spinel Y2CdSe4 by HSE06 → theoretical E_g^dir 1.524 eV
klockmannite copper(II) selenide, +1.5% biaxial strain in the (0001) plane, other dimensions held by r2SCAN → DOS within ~0.4 eV of E_F 0.356 states/eV per atom, energy relative to the unstrained structure 5.218 meV per atom, direction-averaged in-plane stress σ_ip (positive for tension) 2.886 GPa
W2Mo2S3Se5 (space group P3m1) by HSE06@PBE → theoretical E_g^dir 1.864 eV
Y2GeSiO7 (space group Cm), -1% biaxial strain in the (010) plane by SevenNet-l3i5 (machine-learned potential) → energy relative to the unstrained structure 1.763 meV per atom, direction-averaged in-plane stress σ_ip (positive for tension) -2.012 GPa
Cd2ZnSeTe2 (space group P3m1) by revPBE+D3(BJ) → electron effective mass 0.08 m0
WN2 (space group P63/mmc) by PBEsol (remark: without LO-TO splitting) → highest Γ-point phonon frequency 1138 1/cm
Co3Ni4Cu3 (space group P3m1), -3% biaxial strain in the (0001) plane by PBEsol → mean atomic volume 10.2 Å³ per atom
LiAuS (space group Fddd), +1% biaxial strain in the (100) plane by PET-OMat-S+D3(BJ) (machine-learned potential) → mean atomic volume 18.3 Å³ per atom; vs observed: unstrained LiAuS (Fddd): volume 18.69 Å³/atom (153 K, diffraction)
Au6SnSb (space group Pmm2) by PET-MAD-S 1.6 (machine-learned potential) (remark: without LO-TO splitting) → highest Γ-point phonon frequency 126 1/cm
Ca3Ti2VO9 (space group Cmcm) by r2SCAN → theoretical E_g sampled on the k-grid (possibly larger than the full-zone gap, set to 0 when less than 0.1 eV) 0.33 eV
VNbC2 (space group P4/mmm) by PBEsol → DOS within ~0.2 eV of E_F 0.508 states/eV per atom, mean Fermi velocity ⟨v_F⟩ 5.178 10⁵ m/s, G_Hill 215.8 GPa, Young's modulus (Voigt–Reuss–Hill average) 528.3 GPa, c11 596.6 GPa, c12 232.6 GPa
Li4SrSe2Br2 (space group P4/mmm), +1.5% uniaxial strain along [110] by HSE06@PBE → theoretical bandgap energy 3.65 eV